Calculated properties

PET-OMat-S (machine-learned potential) predicts that GeSi2N4 (No. 11) (+1.5% isotropic strain within the (001) plane) has a total energy per atom referenced to zero strain of 6.341 meV atom⁻¹ and an average in-plane normal stress (+ tensile, − compressive) of 5.838 GPa.

MACE-MPA-0 (machine-learned potential) predicts that VWC2 (Pmm2) (-3% biaxial strain in the (001) plane) has an atomic volume of 9 A^3/atom.

PBE gives CuCo2 (No. 123) (remark: without LO-TO splitting) a highest optical phonon frequency at Γ of 320 cm⁻¹.

r2SCAN gives GeC3O8 (No. 5) (+4.5% isotropic strain within the (001) plane) a mh* (harmonic average over directions) of 2.059 m0, a total energy per atom referenced to zero strain of 18.00 meV atom⁻¹ and an average in-plane normal stress (+ tensile, − compressive) of 7.189 GPa.

HSE03 predicts that wurtzite magnesium telluride has a calculated minimum direct band gap of 3.080 eV. When MgTe (P63mc) is measured, the band gap is 3.49 eV (β, wurtzite, direct).

PBEsol predicts that SnCoCuAg (No. 216) (at p = 2.5 GPa) (remark: doubtful) has a maximum spin magnetic moment on a single atom of 0.543 μB.

LDA gives CrPCl (No. 187) an atomic volume of 19 A^3/atom.

PBE predicts that Zn2MgO3 (No. 44) (at p = 15 GPa) has an atomic volume of 11 A^3/atom.

PBE gives OsPAs (No. 31) a transverse elastic wave velocity in the polycrystal of 3.644 km/s and a Debye temperature ΘD from the average sound velocity of 474.2 K.

PBEsol gives Ag (elemental silver) (No. 225) an atomic volume of 17 A^3/atom. Experiment gives it a volume of 17.05 Å³/atom (293 K, diffraction).

WC predicts that Ni2GeSi (Pmc21) (-3% biaxial strain in the (001) plane) has an atomic volume of 12 A^3/atom.

LDA gives HgSb3 (No. 221) a mass per unit volume of 9.264 g/cm^3, a mean distance to the closest neighbouring atom of 3.298 Å, a unit cell dimension a of 4.664 Å and an avg. NN distance at the Sb site (12 neighbors) of 3.298 Å.

PBE predicts that NiPtGeSi (No. 11) has an atomic volume of 15 A^3/atom.

HSE06@PBE gives a two-dimensional structure of WTe2 (tungsten telluride) a VBM depth below vacuum of 4.8 eV.

PBEsol gives Sn4Na9 (No. 63) a N(E) within ~0.4 eV of EF of 0.277 states/eV per atom.

PBEsol gives LiPd (P-6m2) a heat of formation of -0.4 eV per atom.

LDA predicts that face-centered cubic yttrium has a calculated band gap of 0.0 eV. Experimentally, Y (phase not stated) has a band gap of 0 eV (metallic, no gap).

PET-OMAD-S (machine-learned potential) predicts that Zn3Cd3BeSe7 (No. 160) has a lowest zone-center optical phonon frequency (negative if imaginary) of 23.51 cm⁻¹.

PBEsol gives PbSe (lead(II) selenide) (No. 225) (at the lattice parameters of PbS) (remark: without LO-TO splitting) a highest optical phonon frequency at Γ of 93 cm⁻¹. Experiment gives unstrained PbSe (NaCl type, Fm-3m) a zone-centre TO phonon of 44 cm⁻¹ (77 K).

optB88-vdW predicts that GeSiO4 (I41md) (on the lattice of SnSiO4) has a calculated band gap of 0.9 eV.

PBE predicts that MnDy4Se7 (No. 8) has a unit cell dimension a of 13.11 Å, a b-axis lattice constant of 3.971 Å, a unit-cell parameter c of 12.03 Å and an angle between the a and c axes of the conventional cell of 105.4 deg.

PBEsol gives Ruddlesden–Popper Mn2Ca3O7 (No. 36) (under uniaxial strain of -1.5% in the [001] direction) a total magnetic moment per atom of 0.5 Bohr magnetons per atom.

PBE+D3(BJ) gives CuAlCl4 (cuprous aluminum chloride) (No. 10) (uniaxial [100] strain of +2.4%, laterally clamped) an effective mass of electrons of 0.48 m0.

MS2 predicts that Lu2YSc3O9 (P3m1) (+3% biaxial strain in the (0001) plane, other dimensions held) has a mh* (harmonic average over directions) of 0.998 m0, a total energy per atom referenced to zero strain of 26.72 meV atom⁻¹ and an average in-plane normal stress (+ tensile, − compressive) of 11.52 GPa.

LDA predicts that TaV2TiO8 (No. 6) has a calculated band gap of 0.0 eV.

PBE gives Cr2SrBaO6 (No. 225) (+3% biaxial strain parallel to (001), zero out-of-plane strain) a total magnetic moment per atom of 0.0 Bohr magnetons per atom.

PBE predicts that InAuSTe (No. 160) (at p = 4.5 GPa) has a ΔV/V0 of -9.588 %.

PBE gives GaInPAs (No. 8) (+3% isotropic strain within the (001) plane) a unit cell dimension a of 14.14 Å, a b-axis lattice constant of 4.250 Å, a unit-cell parameter c of 7.043 Å, a mass per unit volume of 4.649 g/cm^3, a mean distance to the closest neighbouring atom of 2.498 Å and a shortest In–neighbor distance in the first coordination shell of 2.592 Å.

LDA gives Mg2Zn2SeTe3 (Fmm2) (-0.5% uniaxial strain along [100]) an atomic volume of 28 A^3/atom.

RPBE gives In2Na2S3 (No. 12) an effective mass of electrons of 0.27 m0.

PBE predicts that SrGaAlTe4 (I222) has an effective mass of electrons of 0.25 m0.

PBE predicts that Bi3SbPO4Cl (No. 8) (+1.2% isotropic strain within the (001) plane) has an atomic volume of 19 A^3/atom.